| Formula | Space group | System | measured | Functional | Remark | Result |
|---|---|---|---|---|---|---|
| Ir4VMg3 | No. 166 | - | - | DFT-LDA | - | density of states within about 0.2 eV of the Fermi energy 0.398 states/eV per atom |
| Cu3Pt2Co2 | No. 160 | - | - | GAM | - | density of states within about 0.2 eV of the Fermi energy 0.867 states/eV per atom; spin polarization P close to the Fermi level -62.23 %; maximum local spin moment 1.920 Bohr magnetons |
| NiLaO6Br | No. 149 | - | - | HSE | not the ground state; doubtful: two programs disagree under PBEsol | Hill shear modulus 56.98 GPa; Young's modulus E in the Hill approximation 150.6 GPa; elastic tensor component C11 238.5 GPa; elastic tensor component C12 119.2 GPa; elastic tensor component C13 90.82 GPa; maximum local spin moment 1.728 Bohr magnetons |
| GaInNb4C2 | No. 187 | -0.8% biaxial strain in the (0001) plane | - | r²SCAN | - | strain perpendicular to the (0001) plane 0.708 % |
| SnZnCu2S4 | No. 42 | - | - | HSE | - | calculated band-gap energy 1.20 eV |
| MnBi2O6 | P-31m | - | - | N12 | not the ground state | net magnetization 0.30 μB/atom |
| ZnHg2BeTe4 | No. 160 | - | - | GGA-PBEsol | - | formation energy from the elements -0.19 eV/atom |
| Cd6STe5 | No. 156 | - | - | r²SCAN | - | volumetric mass density 5.545 g/cm3; average nearest-neighbour interatomic distance 2.763 Å; cell parameter a 4.559 Å; cell length c 22.37 Å; Cd-site bond length averaged over the 4 nearest neighbours 2.796 Å |
| GaTaO4 | P1 | - | - | r²SCAN | doubtful | harmonic mean of the directional hole effective masses 3.529 m0 |
| Ba2UCoO6 | Fm-3m | - | - | r²SCAN | doubtful | calculated band-gap energy 0.00 eV |
| LaKBr4 | No. 123 | - | - | HSE | - | calculated minimum vertical band gap 4.448 eV; Hill shear modulus 11.02 GPa; Young's modulus E in the Hill approximation 28.67 GPa; elastic tensor component C11 48.54 GPa; elastic tensor component C12 28.98 GPa; elastic tensor component C13 9.94 GPa |
| Sn3Ge2Si7 | No. 156 | +2% biaxial strain in the (11-20) plane | - | r2SCAN+SOC | - | strain energy per atom 9.761 meV per atom; average in-plane stress (σ_xx + σ_yy)/2 (tensile > 0) 3.174 GPa |
| C7H6Bi2 | No. 4 | - | - | rVV10 | without LO-TO splitting | highest-frequency Γ mode without LO–TO splitting 3088 1/cm |
| SnNi2Cu | No. 123 | - | SnNi2Cu (Fm-3m): volume = 13.05 Å³/atom (diffraction) | GGA-PBEsol | - | atomic volume 12.8 Å³/atom |
| InTeCl | C2/m | - | - | MGGAC | doubtful: the cells may differ in a second way, such as a distortion that only some of them made, so their differences needn't come from the stated change | harmonic mean of the directional hole effective masses 0.889 m0 |
| ZrCrSe4 | P2/m | - | - | PET-OMat-S (machine-learned potential) | doubtful: it includes the strain energy of another functional's geometry | formation energy from the elements -0.86 eV/atom |
| BiInAu3 | No. 156 | +1% biaxial strain in the (0001) plane | - | OFR2 | doubtful | strain energy per atom 1.549 meV per atom |
| Mo3Se4Te2 | P3m1 | - | - | CHGNet 0.3.0+D3(BJ) (machine-learned potential) | - | atomic volume 21.5 Å³/atom |
| TiC | No. 194 | - | TiC (NaCl structure, Fm-3m): bulk modulus = 242 GPa (from elastic constants) | BLYP | - | incompressibility 208 GPa |
| Ga2CaSe2Te2 | No. 66 | - | - | WC | - | atomic volume 27.6 Å³/atom |
| CdMgO2 | No. 129 | - | - | GGA-PBEsol | doubtful | harmonic mean of the directional hole effective masses 0.737 m0 |
| MoPO4 | No. 63 | at 15 GPa | - | r²SCAN | not the ground state | Hill shear modulus 72.49 GPa; Young's modulus E in the Hill approximation 189.1 GPa; maximum local spin moment 2.571 Bohr magnetons; ν_VRH 0.304; v_L (polycrystal) 7.113 km s⁻¹; transverse elastic wave velocity in the polycrystal 3.772 km s⁻¹ |
| Cd6S2SeTe3 | No. 8 | +1% biaxial strain in the (001) plane | - | GGA-PBEsol | - | calculated minimum vertical band gap 0.323 eV |
| Ti2LaBaN5 | No. 123 | on the lattice of BaLaTi2O5 | - | GGA-PBEsol | - | density of states within about 0.2 eV of the Fermi energy 0.597 states/eV per atom; Hill shear modulus 84.02 GPa; Young's modulus E in the Hill approximation 219.8 GPa; elastic tensor component C11 324.9 GPa; elastic tensor component C12 150.8 GPa; elastic tensor component C13 130.9 GPa |